Simulation summary

formula  space group  system  method  remark  result  lab value
MoSi2-type Ti2Zn  I4/mmm, no. 139  -  DFT-PBEsol  -  electronic density of states near the Fermi level (within about 0.2 eV) 1.006 states/eV per atom; Fermi velocity averaged over the Fermi surface 2.740 10⁵ m/s  -
full-Heusler MnCo2Sb  -  -  revTPSS  doubtful: it includes the strain energy of another functional's geometry  formation energy -0.20 eV atom⁻¹  -
rhombohedral rubidium azide  R-3m, no. 166  -  DFT-PBEsol  doubtful: two programs disagree under PBEsol  transverse elastic wave velocity in the polycrystal 1.330 km s⁻¹  -
trigonal Ag2 Se2 Sr1  P-3m1, no. 164  at the lattice parameters of SrAg2S2  DFT-HSE06  -  calculated direct band gap 1.621 eV  -
tetragonal Mo2 Ta1  P4/mmm, no. 123  -  vdW-DF-C09  doubtful: it includes the strain energy of another functional's geometry  formation energy -0.15 eV atom⁻¹  -
SnHg4Se4Te  R3m  -  rVV10  doubtful  electronic density of states near the Fermi level (within about 0.2 eV) 0.335 states/eV per atom  -
cubic Ge1 Hf1 Mg4 O8  F-43m, no. 216  -  DFT-PBEsol  -  Hill-averaged Poisson ratio 0.297; vL (polycrystal) 6.938 km s⁻¹; transverse elastic wave velocity in the polycrystal 3.728 km s⁻¹; θD from the mean sound velocity 560.8 K  -
tetragonal C4 Cr1 Mo2 Nb2 V3  I4mm, no. 107  -  DFT-HSE06  -  electronic density of states near the Fermi level (within about 0.4 eV) 0.398 states/eV per atom; energy of mixing ΔE_mix (reference states: NbMoCr2C2 and NbMoV2C2, both in space group P4mm) -19.29 meV per atom  -
orthorhombic ordered In0.25Ga0.75P0.25Sb0.25As0.5  Pmm2, no. 25  -  HISS  doubtful  electron effective mass m* 0.08 m_0  -
hexagonal Ge2 Ru3 Sc3 Si1  P-62m, no. 189  -  PBEsol+DMFT  -  maximum PM-phase persistent d-shell moment 0.079 Bohr magnetons; largest unscreened (instantaneous) d-shell local moment 1.447 Bohr magnetons; quasiparticle mass renormalisation 1.095  -
orthorhombic ordered Mg0.5Cd0.5Se0.25S0.75  Imm2, no. 44  -  DFT-PBEsol  -  volume 19.3 Å^3/atom  -
tetragonal ordered Ba0.8Ca0.2Se  I4/mmm, no. 139  at the lattice parameters of Ba4CaTe5  DFT-r2SCAN  -  calculated direct band gap 2.525 eV  -
HfTiNi2Si8  P2/m  -  DFT-r2SCAN  -  mass per unit volume 5.238 g/cm3; average nearest-neighbor distance 2.360 angstrom; unit cell dimension a 6.360 angstrom; lattice constant b 3.677 angstrom; c-axis length 7.994 angstrom; angle between the a and c axes of the conventional cell 105.4 °  -
ZnAlBO4  I-4  +1.6% biaxial strain in the (001) plane  DD-r2SCANH  -  calculated direct band gap 8.130 eV  -
orthorhombic Cd2 Fe9 Zn1  Cmmm, no. 65  -  rev-vdW-DF2  doubtful  net spin moment 0.82 μ_B/atom  -
tetragonal aluminum monoxycarbide  I-42d, no. 122  -  DFT-r2SCAN  -  electron effective mass m* 0.38 m_0  -
Ba3V2O8  R-3m  +1.5% uniaxial strain along [1-100], other dimensions held  DFT-r2SCAN  -  calculated electronic band gap 4.16 eV  unstrained Ba3V2O8 (R-3m): band gap = 3.57 eV (powder, UV-vis diffuse reflectance)
stannite copper zinc germanium selenide  -  -1.2% [100] uniaxial strain  DFT-PBEsol  -  lowest zone-center optical phonon frequency (negative if imaginary) 58.94 cm^-1  -
rhombohedral Al2 Bi1 Na1 O6  R3, no. 146  -  TM  -  electron effective mass m* 0.36 m_0  -
half-Heusler magnesium silver antimonide  -  -  DFT-HSE06  -  electronic density of states near the Fermi level (within about 0.2 eV) 0.117 states/eV per atom  -
MoWF10  P-1  -  rVV10  -  bulk modulus B 19 GPa  -
orthorhombic Al1 Au1 La1  Imm2, no. 44  at the lattice parameters of LaZnAl  DFT-HSE06  -  electronic density of states near the Fermi level (within about 0.4 eV) 0.486 states/eV per atom  -
trigonal Ca1 O3 Sr2  P-3m1, no. 164  +1% biaxial strain parallel to (0001), zero out-of-plane strain  HLE17  -  calculated direct band gap 4.533 eV  -
tetragonal In1 Pt1 Rh1 Ti1  I-4m2, no. 119  -  PET-OMat-S (machine-learned potential)  without LO-TO splitting  highest optical phonon frequency at Γ 230 cm^-1  -
monoclinic O2 S1 Sb2  P21/m, no. 11  -  DFT (LDA)  -  formation energy -1.11 eV atom⁻¹  -
MnCo2Al  Fm-3m  +1.2% biaxial strain in the (111) plane  AM05  -  net spin moment 1.01 μ_B/atom  unstrained MnCo2Al (Fm-3m): saturation moment per atom = 1 μB
AgNCO  P21/m  -4.5% uniaxial strain along [100]  rVV10  -  volume 14.7 Å^3/atom  unstrained AgNCO (P21/m): volume = 14.89 Å³/atom (diffraction)
rhombohedral ordered In0.6Ga0.4P0.6Sb0.4  R3m, no. 160  -  DFT (LDA)  -  calculated electronic band gap 0.00 eV  -
CuAlSn2O6  R3  -  DFT-PBEsol  -  electronic density of states near the Fermi level (within about 0.2 eV) 0.689 states/eV per atom; arithmetic mean of the Voigt and Reuss shear moduli 73.26 GPa; Hill Young's modulus EH 192.1 GPa; single-crystal elastic constant C11 315.7 GPa; single-crystal elastic constant C12 154.7 GPa; single-crystal elastic constant C13 96.40 GPa  -
orthorhombic Hf1 Nb1 Ta1  Imma, no. 74  -  DFT-PBEsol  -  volume 19.3 Å^3/atom  -
tetragonal In1 Pd1 Sn1  P42/mmc, no. 131  -  DFT-HSE06  without LO-TO splitting  highest optical phonon frequency at Γ 166 cm^-1  -
monoclinic Ge3 S1 Se1 Sn3 Te4  Cm, no. 8  -  AM05  doubtful: the cells may differ in a second way, such as a distortion that only some of them made, so their differences needn't come from the stated change  energy of mixing ΔE_mix (reference states: Sn3Ge3Se2Te4 and Sn3Ge3S2Te4, both in space group Cm) 1.092 meV per atom  -